DFT results

PBE0 run on EuWO4 (space group I41/a) finished: formation energy = -2.67 eV per atom
revPBE+D3 run on o-LuFeO3 finished: formation energy = -2.36 eV per atom
HSEsol run on Ca4GdO(BO3)3 (space group Cm) finished: formation energy = -3.15 eV per atom
GGA-PBE run on La2O2Te (space group I4/mmm) finished: formation energy = -3.00 eV per atom
r2SCAN+rVV10 run on parawollastonite-type CdSiO3 finished: formation energy = -2.40 eV per atom [experiment: formation enthalpy = -1189 kJ/mol, or -2.465 eV/atom (monoclinic, 298 K)]
r2SCAN+D3 run on alpha-Bi2O2(SeO3) finished: formation energy = -1.24 eV per atom [experiment: formation enthalpy = -959.49 kJ/mol, or -1.2431 eV/atom (298.15 K, determinations scatter widely, none recommended, calorimetry)]
optB88-vdW run on AgGaTe2 (space group I-42d) finished: formation energy = -0.24 eV per atom [experiment: formation enthalpy = -140.2 kJ/mol, or -0.3633 eV/atom]
PBE0 run on C15 ZrCo2 (space group Fd-3m) finished: formation energy = -0.17 eV per atom [experiment: formation enthalpy = -107 kJ/mol (298 K, direct synthesis calorimetry)]
RPBE run on Ba3MgSb2O9 (space group P63/mmc) finished: formation energy = -2.08 eV per atom
MACE-MPA-0 (a learned potential that was trained on PBE), at its own relaxed structure and not DFT's run on CaC2-type BaC2 finished: formation energy = 0.10 eV per atom [experiment: formation enthalpy = -74.9 kJ/mol (298.15 K)]
r2SCAN+D4 run on Sr2SnSe5 (space group P21212) finished: formation energy = -1.38 eV per atom
revTPSS run on Sc2Co (space group I4/mcm) finished: formation energy = -0.20 eV per atom [experiment: formation enthalpy = -80.09 kJ/mol (powder, direct synthesis calorimetry)]
GGA-PBEsol run on orthorhombic ZnSb finished: formation energy = 0.00 eV per atom [experiment: formation enthalpy = -3.6 kcal/mol, or -0.0781 eV/atom (298 K)]
GGA-PBE run on B2 ScAl (space group Pm-3m) finished: formation energy = -0.45 eV per atom
HSEsol run on Ba5Ta4O15 (space group P-3m1) finished: formation energy = -3.21 eV per atom
RPBE run on ThOTe (space group P4/nmm) (remark: it relaxed far from the starting structure) finished: formation energy = -2.53 eV per atom
revTPSS run on omeiite (OsAs2) (space group Pnnm) finished: formation energy = -0.21 eV per atom
r2SCAN-L run on CdGeP2 chalcopyrite finished: formation energy = -0.15 eV per atom [experiment: formation enthalpy = -97.2 kJ/mol]
r2SCAN+D3 run on tetragonal Nb5Ge3 finished: formation energy = -0.57 eV per atom
r2SCAN-L run on tetragonal CeC2 (space group I4/mmm) finished: formation energy = -0.36 eV per atom [experiment: formation enthalpy = -97.1 kJ/mol (tetragonal, 298 K)]
rVV10 run on Y3Ga5O12 (space group Ia-3d) finished: formation energy = -2.71 eV per atom
GGA-PBEsol run on Ba4Au3Ge20 (space group Pm-3n) finished: formation energy = -0.36 eV per atom
PBE0 run on CsGdHgSe3 (space group Cmcm) finished: formation energy = -1.42 eV per atom
vdW-DF2 run on Na2Zn3(SeO3)4 (space group C2/c) finished: formation energy = -1.33 eV per atom